Computed values

TeSeO6 [R-3], 1 + 1 superlattice | PBEsol | cell volume per atom: 10.6 Å³ per atom
CdO [Pm-3m] | HSE12s | electronic DOS in a window of about ±0.2 eV centered on the Fermi energy: 0.048 states/eV per atom
CdIn2SnAs4 [I-42m] | HISS | calculated bandgap energy: 0.71 eV
Sc3Ir2Ag [Cmmm], in the unit cell of Sc3Ir2Cu | r²SCAN+rVV10 | electronic DOS in a window of about ±0.2 eV centered on the Fermi energy: 0.468 states/eV per atom
RuC2 [Immm] | PBEsol | S-wave velocity of the polycrystalline material: 4.728 km/s | Debye temperature from elastic constants: 753.8 K
AuPt2Sn [P4/mmm] | r²SCAN+rVV10 | formation energy from the elements: -0.22 eV per atom
CaI2 [R-3m] | rev-vdW-DF2 (remark: without LO-TO splitting) | maximum zone-center phonon frequency (no LO-TO splitting): 203 1/cm
AgAlSe2 [P-4m2], +0.75% biaxial strain parallel to (001) | PBEsol+D3(BJ) | calculated bandgap energy: 0.71 eV [experimental value: unstrained AgAlSe2 (I-42d): band gap = 2.5 eV]
LuZrTi4Co6 [I4/mmm] | r2SCAN | formation energy from the elements: -0.36 eV per atom
CdHgZn2Se4 [P-42m] | PBEsol | min. optical phonon freq. at Γ (imag. as negative): 30.69 1/cm
SrGdZn2Ga2 [P-3m1] | PBEsol | B_0: 55 GPa
Cd2SnSiP4 [I-4], +1.2% biaxial strain parallel to (110) | HISS+SOC | calculated bandgap energy: 2.24 eV
ordered Zr4Al0.5In0.5 [P4/m] | LDA | cell volume per atom: 20.8 Å³ per atom
TaMoRu3Pt3 [P-6m2] | r2SCAN | cell volume per atom: 14.7 Å³ per atom
AlB2-type HfB2 [P6/mmm] | rMS-RPBEl | cell volume per atom: 9.9 Å³ per atom [experimental value: volume = 9.90 Å³/atom (diffraction)]
YAgAu2 [P4/mmm] | r2SCAN | formation energy from the elements: -0.49 eV per atom
Pt3Ag [Cmmm] | LDA | calculated bandgap energy: 0.00 eV
Be2AsN3 [Cmc21] | PBEsol | static dielectric constant: 9.5
SrMgTl2Cl6 [R-3] | r2SCAN | static dielectric constant: 12.7
Y2LiSn [P4/mmm] | LDA (VWN) | electronic DOS in a window of about ±0.2 eV centered on the Fermi energy: 0.838 states/eV per atom | average v_F: 3.032 10⁵ m/s
Rb4AlGa3Si2Ge2 [Imm2], +2.4% uniaxial strain parallel to [001] | r²SCAN50 (remark: doubtful: the k-mesh, or the interpolation on it, may be too coarse) | calculated bandgap energy: 2.34 eV
CdNiC2O6 [R-3] | r²SCAN+rVV10 | hole conductivity effective mass (directional harmonic mean): 1.799 mₑ | largest atomic spin magnetic moment: 1.711 Bohr magnetons
V2Fe [Cmcm] | MACE-MPA-0 (machine-learned potential) | B_0: 194 GPa
SrCaO2 [I41/amd], -3% uniaxial strain along [110] | WC | calculated bandgap energy: 3.30 eV